Calculated properties

cubic cadmium(II) selenide (F-43m) / vdW-DF2 / cell volume per atom 32.3 A^3/atom [experiment: CdSe (P63mc): volume = 28.05 Å³/atom (diffraction)]
α-ditantalum carbide (P-3m1), at 3 GPa / r2SCAN / cell volume per atom 13.7 A^3/atom [experiment: Ta2C (P-3m1) at ambient pressure: volume = 13.77 Å³/atom (293 K, diffraction)]
wurtzite indium monophosphide (P6_3mc) / PET-MAD-S 1.6+D3(BJ) (machine-learned potential) / cell volume per atom 25.4 A^3/atom [experiment: InP (F-43m): volume = 25.27 Å³/atom (diffraction)]
Heusler AlNi2Hf (Fm-3m) / LDA / cell volume per atom 13.3 A^3/atom